First-principles data

At the PBEsol level, rhombohedral Hf3 N8 Si3 (space group R3) (remark: doubtful: it includes the strain energy of another functional's geometry) shows a formation energy of -1.3 eV/atom. At the rVV10 level, trigonal Cu1 Ga1 Sb2 Te5 (space group P3m1) shows a volume of 29 Å³/atom. At the SevenNet-l3i5 (machine-learned potential) level, rhombohedral scandium iron carbide Sc$_2$Fe$_{17}$C$_3$ (space group R$\bar{3}$m) shows a volume of 12 Å³/atom. At the PET-OMat-S (machine-learned potential) level, tetragonal F2 Fe2 O1 S2 Sr2 (space group I4/mmm) shows a volume of 17 Å³/atom. In the lab, it shows a volume of 16.32 Å³/atom (293 K, diffraction). According to PBEsol, tetragonal intermetallic CoCuAl$_2$ (space group P4/mmm) (+3% [001] uniaxial strain) has a theoretical band gap of 0.0 eV. According to PBE, a sheet of NbSe2 (-1.2% biaxial strain in its plane) (remark: without LO-TO splitting) has a highest zone-center phonon frequency of 294 cm-1. According to PBEsol, trigonal cadmium zinc oxide CdZnO$_2$ (space group P3m1) (-1.2% isotropic strain within the (0001) plane) has a theoretical band gap of 0.0 eV. At the Stillinger-Weber (force field) level, trigonal Cd2 S1 Se1 (space group P3m1) (-1.2% isotropic strain within the (0001) plane) shows an energy relative to the unstrained cell of 2.996 meV/atom and a mean in-plane stress, positive in tension of -1.554 GPa. According to SevenNet-l3i5 (machine-learned potential), tetragonal strontium aluminum lead oxide SrAl$_2$PbO$_6$ (space group P4/mmm) has a volume of 11 Å³/atom. At the PBE level, monoclinic intermetallic Ag$_2$CuIn$_3$Sn$_2$ (space group Pm) shows a density of states within about 0.2 eV of the Fermi level of 0.377 states/eV per atom. According to RPBE, tetragonal bismuth scandium aluminum oxide Bi$_2$ScAlO$_6$ (space group P4/mmm) (remark: doubtful: it includes the strain energy of another functional's geometry) has a formation energy of -1.8 eV/atom. According to PBE, trigonal C1 O2 (space group P3$_1$21) (4 GPa) (remark: doubtful: it includes the strain energy of another functional's geometry) has an enthalpy relative to the P41212 structure of 83.22 meV/atom. At the WC level, FePdCo2 (space group I4/mmm) (+1.2% biaxial strain in the (001) plane) shows a theoretical band gap of 0.0 eV. At the PET-OMAD-S (machine-learned potential) level, monoclinic gallium aluminum antimonide GaAlSb$_2$ (space group Cm) shows a lowest optical phonon at the zone centre (negative if imaginary) of 54.34 cm⁻¹. According to r2SCAN, trigonal aluminum gallium nitride AlGa$_2$N$_3$ (space group P3m1) has a volume of 11 Å³/atom. At the PBEsol level, TiMo2SnS8 (space group C2/m) (+0.75% uniaxial strain along [100]) shows a volume of 20 Å³/atom.